Calculated properties

crystal	space group	experiment	functional	remark	atomic volume [Å³/atom]
MgSiN<sub>2</sub>	P3m1, no. 156	-	MACE-MPA-0 (machine-learned potential)	-	11
ordered W<sub>0.5</sub>Mo<sub>0.5</sub>Si<sub>2</sub>	Cmmm, no. 65	-	GGA-PBEsol	-	13
As<sub>2</sub>S<sub>2</sub>Se	I4<sub>1</sub>md, no. 109	-	rev-vdW-DF2	-	27
Sr<sub>2</sub>SbVO<sub>6</sub>	Amm2, no. 38	-	GGA-PBEsol	-	15
Nb<sub>3</sub>W<sub>3</sub>C<sub>5</sub>	Cm, no. 8	-	optB88-vdW	-	12
PI<sub>3</sub>	R-3, no. 148	-	r2SCAN+D3(BJ)	-	40
Nb4SiCN2	I4/mmm	-	GGA-PBE	-	12
SrCaCu<sub>3</sub>O<sub>5</sub>	Imm2, no. 44	-	GGA-PBEsol	-	12
Mg2PbO4	Fd-3m	-	LDA	-	12
ordered Rb<sub>0.5</sub>Na<sub>0.5</sub>F	P4/mmm, no. 123	-	GGA-PBEsol	-	18
Hf<sub>4</sub>SnGeSi<sub>2</sub>O<sub>16</sub>	P-4m2, no. 115	-	MACE-MPA-0 (machine-learned potential)	-	12
TaSiC<sub>2</sub>	R3m, no. 160	-	GGA-PBEsol	-	12
A15 Nb3Al	Pm-3n	-	r²SCAN	-	17
beta-quartz SiO<sub>2</sub>	-	volume = 13.23 Å³/atom (diffraction)	GGA-PBEsol	-	14
body-centered cubic K	-	volume = 71.77 Å³/atom (66 K, diffraction)	GGA-PBEsol	-	68
TaCo<sub>2</sub>Ag	P4/mmm, no. 123	-	PET-OMat-S (machine-learned potential)	-	14
In2ScGaAl2N6	Cm	-	GGA-PBE	-	13
GaAl<sub>2</sub>BP<sub>4</sub>	Pm, no. 6	-	PET-OMat-S (machine-learned potential)	-	18
ordered Hf<sub>0.5</sub>Ti<sub>0.5</sub>Si<sub>2</sub>	P2/c, no. 13	-	GGA-PBEsol	-	15
GeSiO4	Cmmm	-	r2SCAN+D3(BJ)-ATM	-	8
Cu2AlGaS4	I-4	-	GGA-PBE	-	19
PtAl<sub>2</sub>	I4/mcm, no. 140	PtAl2 (Fm-3m): volume = 17.20 Å³/atom (diffraction)	MEAM (force field)	doubtful: it relaxed to a cell whose proportions differ from the given one's by over 8%	16
Cd<sub>4</sub>SnSiO<sub>8</sub>	F-43m, no. 216	-	SevenNet-l3i5 (machine-learned potential)	-	13
HfZrTi<sub>2</sub>S<sub>8</sub>	P2, no. 3	-	SevenNet-l3i5 (machine-learned potential)	-	21
BaPbTi<sub>2</sub>O<sub>6</sub>	P4/mmm, no. 123	-	GGA-PBEsol	-	12
MoSeTe	P2<sub>1</sub>/m, no. 11	-	PBE+D3(BJ)	-	23
TiSi	Cmmm, no. 65	-	GGA-PBE	-	15
YGa<sub>2</sub>AlN<sub>4</sub>	Pm, no. 6	-	GGA-PBEsol	-	13
IrCu	R-3m, no. 166	-	vdW-DF-cx	-	13
Ga<sub>6</sub>TeSe<sub>5</sub>	Cm, no. 8	-	r2SCAN+D3(BJ)	-	26
AlInCO	P3m1, no. 156	-	GGA-PBEsol	-	14
ZrCl<sub>4</sub>	P2/c, no. 13	volume = 27.82 Å³/atom (diffraction)	PET-MAD-S 1.6+D3(BJ) (machine-learned potential)	-	27